[r²SCAN+D3(BJ)] CdHg3O4 (space group Pm), -1% biaxial strain in the (010) plane: mean atomic volume = 15 Å³/atom
[DFT (PBEsol)] InGaAl₂N₄ (space group R3m, No. 160), under biaxial strain of -3.6% in the (0001) plane: mean atomic volume = 11 Å³/atom
[r²SCAN+D3(BJ)-ATM] CsLiZrF₆ (space group P312, No. 149): mean atomic volume = 18 Å³/atom
[DFT (r2SCAN)] silver orthothiophosphate (space group Pmn2₁, No. 31), under biaxial strain of +0.5% in the (001) plane: mean atomic volume = 22 Å³/atom; vs measured: unstrained Ag3PS4 (Pmn21): volume = 21.32 Å³/atom (diffraction)
[rVV10] HfZr₃Br₈ (space group R3m, No. 160): mean atomic volume = 25 Å³/atom
[EAM (force field)] CoNi₃ (space group R-3m, No. 166): mean atomic volume = 11 Å³/atom
[SevenNet-0 (machine-learned potential)] Mg₂RuIn₃ (space group R-3m, No. 166) (remark: doubtful: it relaxed to a cell whose proportions differ from the given one's by over 8%): mean atomic volume = 21 Å³/atom
[DFT (PBEsol)] K3NaSe2 (space group P-4m2): mean atomic volume = 34 Å³/atom
[vdW-DF3-opt1] HfTiNbZn (space group P4mm, No. 99): mean atomic volume = 17 Å³/atom
[DFT (r2SCAN)] Si₃GeO₈ (space group Cc, No. 9): mean atomic volume = 12 Å³/atom
[DFT (PBEsol)] Na₂SnZrSe₃S (space group Pm, No. 6): mean atomic volume = 24 Å³/atom
[r²SCAN+D3(BJ)] La2SeSAt2 (space group Cm): mean atomic volume = 38 Å³/atom
[MACE-MPA-0 (machine-learned potential)] Ga₂PSb (space group R3m, No. 160), under biaxial strain of -2.4% in the (0001) plane: mean atomic volume = 24 Å³/atom
[DFT (r2SCAN)] Sc₂Nb₂SnGe (space group Imma, No. 74): mean atomic volume = 20 Å³/atom
[rVV10] HfPt3S8 (space group P-3m1), -3% biaxial strain in the (0001) plane: mean atomic volume = 20 Å³/atom
[PET-OMat-S (machine-learned potential)] Hf3VSi4 (space group Pmmm): mean atomic volume = 17 Å³/atom
[PET-MAD-S 1.6 (machine-learned potential)] SrMgZn2Ge2 (space group P-3m1), -2.4% biaxial strain in the (0001) plane: mean atomic volume = 20 Å³/atom
[DFT (r2SCAN)] MgCd₂S₂Se (space group Imm2, No. 44), P = 3 GPa: mean atomic volume = 24 Å³/atom
[DFT (PBEsol)] AuAl (space group P-6m2, No. 187): mean atomic volume = 18 Å³/atom
[DFT (PBEsol)] BaSbH (space group R3m, No. 160): mean atomic volume = 29 Å³/atom
[DFT (r2SCAN)] Ag2FePbS4 (space group Fmm2): mean atomic volume = 24 Å³/atom
[revTPSS] Al₃BP₄ (space group P-4m2, No. 115): mean atomic volume = 18 Å³/atom
[PET-OMat-S (machine-learned potential)] CsK₂Cu₃As₂ (space group R-3m, No. 166), P = 2 GPa: mean atomic volume = 25 Å³/atom
[hybrid DFT (HSE06)] NbVF6 (space group I4/mmm), +4.5% biaxial strain in the (001) plane: mean atomic volume = 18 Å³/atom
[PET-OMat-S (machine-learned potential)] aluminium nitride: mean atomic volume = 11 Å³/atom; vs measured: volume = 10.43 Å³/atom (diffraction)
[PET-MAD-S 1.6 (machine-learned potential)] K₄GaBr₅ (space group I4, No. 79): mean atomic volume = 36 Å³/atom
[DFT (r2SCAN)] Mg₄YSc₃Ir₂ (space group Amm2, No. 38), under biaxial strain of -0.75% in the (010) plane: mean atomic volume = 21 Å³/atom
[SevenNet-l3i5 (machine-learned potential)] Ta2Ni3Rh (space group R-3m): mean atomic volume = 14 Å³/atom
[HISS] TiMoGe₄ (space group F222, No. 22): mean atomic volume = 15 Å³/atom
[WC] K₄Na₃AgO₄ (space group I-42m, No. 121): mean atomic volume = 17 Å³/atom
[PBEsol+D3(BJ)] RbNaH2Cl4 (space group I422): mean atomic volume = 21 Å³/atom
[r²SCAN+SOC] La₃In₂Ge (space group P-3m1, No. 164): mean atomic volume = 29 Å³/atom